Calculated properties

DFT-PBEsol run on rock-salt hafnium(III) nitride (Fm3̄m), under uniaxial strain of +3% in the [001] direction finished: density of states within about 0.2 eV of the Fermi level = 0.310 states/eV per atom, mean Fermi velocity = 10.58 10⁵ m/s, Drude plasma energy (mean over directions) = 9.159 eV, Drude plasma energy (in the basal plane) = 9.279 eV, Drude plasma energy (along c) = 8.912 eV, resistivity times mean free path, ρλ (mean over directions) = 6.620 10⁻¹⁶ Ω m²; vs experimental value: HfN (Fm-3m): plasma energy = 8.09 eV (film, 295 K, Drude-Lorentz fit to published optical spectra), plasma energy = 8.01 eV (film, 295 K, Drude-Lorentz fit to published optical spectra), plasma energy = 7.3 eV (film, 295 K, Drude-Lorentz fit to published optical spectra)
rev-vdW-DF2 run on cubic Li3Bi (Fm-3m) finished: volume = 19 Å³/atom
DFT-PBEsol run on zinc-blende AlAs (F-43m), -2% biaxial strain in the (111) plane finished: volume = 22 Å³/atom; vs experimental value: unstrained AlAs (F-43m): volume = 22.67 Å³/atom (diffraction)
PET-OMAD-S (machine-learned potential) run on zinc-blende ZnS (F4̄3m), under 3 GPa finished: mean lattice thermal conductivity at 300 K = 45.37 W/(m K), mean lattice thermal conductivity at 300 K with a single isotope of each element = 54.12 W/(m K); vs experimental value: ZnS (zincblende, F-43m) at ambient pressure: thermal conductivity = 26.4 W/(m K) (273 K, natural mineral)
DFT-PBEsol run on layered LiRhO2 (R-3m) finished: calculated band gap = 1.4 eV
DFT-PBEsol run on Ti2NbRu3 (P4/mmm) finished: energy of formation = -0.6 eV/atom
PBE+D3(BJ) run on GaBNAs (P6̄m2), (0001)-plane biaxial strain: +0.5% (remark: doubtful) finished: mean in-plane stress, positive in tension = 2.683 GPa
DFT (LDA) run on rock-salt ScP (Fm-3m) finished: shear modulus (Hill average) = 69.07 GPa, Young's modulus (Hill average) = 171.3 GPa, elastic constant C11 = 255.3 GPa, elastic constant C12 = 37.13 GPa, elastic constant C44 = 50.43 GPa, highest zone-centre vibration of the computed cell = 340.9 cm⁻¹